Experiment gives LiAlPO5H (P-1) a volume of 8.90 Å³/atom (diffraction). Calculations on montebrasite (LiAlPO5H) with HSE06+D3 yield a volume of 8.7 A^3/atom. In the lab, TiS2 (P-3m1) shows an optical gap of 0.7 eV (C6 (CdI2 type), 298 K, near-stoichiometric, slightly Ti-rich). With B3LYP, we obtain for 1T-TiS2 (P-3m1) (remark: it relaxed far from the starting structure) a theoretical bandgap energy of 1.33 eV. Measurements on ThSi2 (P6/mmm) find a = 4.136, c = 4.126 Å (X-ray diffraction). With optB88-vdW, we obtain for ThSi2 (P6/mmm) a unit-cell parameter a of 4.151 Å and a unit-cell parameter c of 4.170 Å. With r2SCANh, we obtain for In3CuK2Se6 (C2/c) (r2SCAN+rVV10 optimized structure) a theoretical minimum vertical gap between the valence and conduction bands of 1.78 eV. With AM05, we obtain for CaFeSi2O6 (C2/c) a stiffness matrix element C33 of 181 GPa, a stiffness matrix element C44 of 55.3 GPa and a stiffness matrix element C66 of 59.7 GPa. When V2Zr (Fd-3m) is measured, the Debye temperature is 219 K (Laves phase, calorimetric). With rVV10, we obtain for cubic Laves phase V2Zr a longitudinal velocity of sound of 4.89 km s⁻¹, a transverse sound velocity vt of 1.18 km s⁻¹ and a Debye characteristic temperature of 156 K. Calculations on spinel Mn2ZnO4 with r2SCAN+D4 (remark: in its own antiferromagnetic order) yield a net magnetization of 0.00 μB per atom. With PBE+D3, we obtain for Mo5Ge3 (P63/mcm) a net magnetization of 0.00 μB per atom. When TmPO4 (I41/amd) is measured, the formation enthalpy is -1965 kJ/mol (powder, 298.15 K, oxide-melt solution calorimetry). With BLYP, we obtain for TmPO4 (I41/amd) a ΔHf of -3.08 eV per atom. Experiment gives Na2SO4 (Fddd) a formation enthalpy of -1384.5 kJ/mol, or -2.0499 eV/atom (298 K). With HSE06, we obtain for thenardite (Na2SO4) a ΔHf of -1.88 eV per atom. With PBE+D3, we obtain for InSb2Se4Br (C2/m) a ΔHf of -0.42 eV per atom. With revPBE, we obtain for VMgLiO4 (Cmcm) an ε∞ of 3.51. With revPBE, we obtain for B20 FeGe a ΔHf of -0.05 eV per atom. In experiments on Ni3Ta (Pmmn), the volume is 12.22 Å³/atom (diffraction). With PBE, we obtain for Ni3Ta (P21/m) a volume of 12.4 A^3/atom. Measurements on Ni3Ti (P63/mmc) find a volume of 11.67 Å³/atom (diffraction). With PBE, we obtain for D024 Ni3Ti a volume of 11.8 A^3/atom. Experimentally, CaWO4 (I41/a) has a refractive index of 1.92 (at 430 nm) and a size of the birefringence of 0.016 (scheelite, single crystal, at 589 nm). Calculations on CaWO4 (I41/a) (on the r2SCAN structure) with PBEsol (remark: on the structure from r²SCAN, of the electrons alone, at long wavelengths) yield a refractive index n of 1.97 and a n_max − n_min of 0.0160. When HgTe (F-43m) is measured, the C44 is 22.2 GPa. Calculations on HgTe (F-43m) with SCAN yield a stiffness matrix element C33 of 52.1 GPa, a stiffness matrix element C44 of 21.6 GPa and a stiffness matrix element C66 of 21.6 GPa. When AuI (P42/ncm) is measured, the volume is 32.48 Å³/atom (diffraction). Calculations on AuI (P42/ncm) with revPBE (remark: it relaxed far from the starting structure) yield a volume of 63.6 A^3/atom. As measured, CsPbBr3 (Pnma) has a static permittivity of 20.5 (MHz dielectric measurement). With PBE0, we obtain for orthorhombic CsPbBr3 (Pnma) a low-frequency dielectric constant of 31.7. With revPBE, we obtain for Rh2VSn (I4/mmm) a spin moment at the V site of 1.29 Bohr magnetons. Calculations on Cr2AlC MAX phase (P63/mmc) with r2SCAN0 yield a net magnetization of 1.44 μB per atom. In the lab, Nb3Pb (Pm-3n) shows a volume of 18.96 Å³/atom (diffraction). With PET-OMATPES (a learned potential that was trained on r2SCAN), at its own relaxed structure and not DFT's, we obtain for A15 Nb3Pb (Pm-3n) a volume of 19.3 A^3/atom. Calculations on AlB2-type TbB2 with AM05 yield a ΔHf of -0.58 eV per atom. With vdW-DF2, we obtain for Bi4Pd3Ce3 (I-43d) a net magnetization of 0.09 μB per atom.